Simulation summary

ordered Ge0.5Si0.5C [P63mc], lattice parameters set to TiSiC2 values
functional: GLLB-SC
mean electron effective mass: 0.35 electron masses

Sc2Nb2Al3 [P6/mmm]
functional: PET-MAD-S 1.6 (machine-learned potential)
volume: 18.2 Å³ per atom

Mo4AlSe8 [F-43m], Imm2 starting structure
functional: GGA-PBE
remark: doubtful: the cell's symmetry or starting geometry may have kept it from a lower structure
formation energy: -0.63 eV per atom

KBiO3 [R-3c]
functional: GGA-PBEsol
remark: doubtful: it includes the strain energy of another functional's geometry
formation energy: -1.16 eV per atom

Pt6GeSi2 [P31m], at 2 GPa
functional: MS2
remark: doubtful
volume: 14.5 Å³ per atom

KSn2AsBr2 [P-6m2], +1.2% [0001]/[11-20] shear strain
functional: GGA-PBEsol
mean distance to the nearest neighbour: 3.053 Å
shortest distance from Sn to its first shell of neighbours: 2.930 Å
longest distance from Sn to its first shell of neighbours: 3.354 Å

MoSSe, free-standing 2D crystal, uniaxial ΔL/L_0 = +2% along the in-plane direction orthogonal to a shortest lattice vector
functional: HSE
computed band gap: 2.08 eV

AlB2N3 [Fmm2]
functional: MACE-MPA-0 (machine-learned potential)
remark: doubtful: it includes the strain energy of another functional's geometry
formation energy: -0.99 eV per atom

Sn3S5Se [P3m1], ε_biax = -0.75% in the (0001) plane
functional: PET-OMAD-S+D3(BJ) (machine-learned potential)
energy relative to the unstrained cell: 1.070 meV/atom
mean in-plane stress, positive in tension: -1.086 GPa

YGaTl [P-62m]
functional: GGA-PBEsol
formation energy: -0.45 eV per atom

MoCoAl10 [R-3], -1.5% uniaxial strain along [1-100]
functional: MACE-MPA-0 (machine-learned potential)
energy relative to the unstrained cell: 1.389 meV/atom
uniaxial stress, positive in tension: -2.054 GPa

cubic double perovskite Pb2ScTaO6
functional: PW91
computed band gap: 2.59 eV

Fe5B2Si [I4/mcm], under biaxial strain of -2.4% in the (001) plane, other dimensions fixed
functional: GGA-PBE
computed band gap: 0.00 eV
expt.: unstrained Fe5B2Si (I4/mcm): band gap 0 eV (metallic, no gap)

Ga6AsN5 [P31m]
functional: GFN1-xTB (tight binding)
shear modulus (Hill average): 46.25 GPa
Young's modulus (Hill average): 117.4 GPa
elastic constant C11: 153.3 GPa
elastic constant C12: 55.72 GPa
elastic constant C13: 43.56 GPa
elastic constant C33: 168.9 GPa

Co2CuSn [F-43m], at 1.5 GPa
functional: optB86b-vdW
volume: 13.1 Å³ per atom

La2Ni4Zn3Ge3 [P6/mmm]
functional: GGA-PBE
density of states within about 0.4 eV of the Fermi level: 0.543 states/eV per atom

TiSO5 [Pnma], at 4.5 GPa
functional: PBEsol0
computed band gap: 4.48 eV

ZnCuS2 [P4/nmm], at 2 GPa
functional: r2SCAN+rVV10
density of states within about 0.2 eV of the Fermi level: 0.359 states/eV per atom

SnTe [R-3m], lattice parameters set to GeTe values
functional: LDA
shear modulus (Hill average): 32.64 GPa
Young's modulus (Hill average): 88.13 GPa
Poisson's ratio (Hill average): 0.350
longitudinal speed of sound in a polycrystal: 4.209 km/s
transverse speed of sound in a polycrystal: 2.022 km/s
elastic Debye temperature: 229.6 K
expt.: unstrained SnTe (Fm-3m): shear modulus 19.7 GPa (ultrasonic pulse echo), Young's modulus 51.2 GPa (ultrasonic pulse echo), Poisson's ratio 0.3 (ultrasonic pulse echo), longitudinal speed of sound 3005 m/s, transverse speed of sound 1838 m/s; unstrained SnTe (cubic, Fm-3m): Debye temperature 140 K

PtNiGeSi [Pm]
functional: PET-OMat-S (machine-learned potential)
volume: 14.6 Å³ per atom

Li3Zn2 [R-3m]
functional: SCAN
density of states within about 0.2 eV of the Fermi level: 0.326 states/eV per atom

InGa2AlO6 [R3], -4.5% biaxial strain in the (0001) plane, other dimensions held
functional: GGA-PBEsol
energy relative to the unstrained cell: 77.07 meV/atom
mean in-plane stress, positive in tension: -29.31 GPa

SnSiC2 [Pmm2]
functional: GGA-PBEsol
density: 4.814 g/cm³
mean distance to the nearest neighbour: 1.839 Å
lattice constant a: 2.610 Å
lattice constant b: 3.079 Å
lattice constant c: 7.333 Å
mean distance from the Sn site to its 2 nearest neighbours: 2.356 Å

rock-salt TaC, at 10 GPa
functional: PET-OMAD-S (machine-learned potential)
volume: 10.6 Å³ per atom
expt.: TaC (Fm-3m) at ambient pressure: volume 11.04 Å³/atom (diffraction)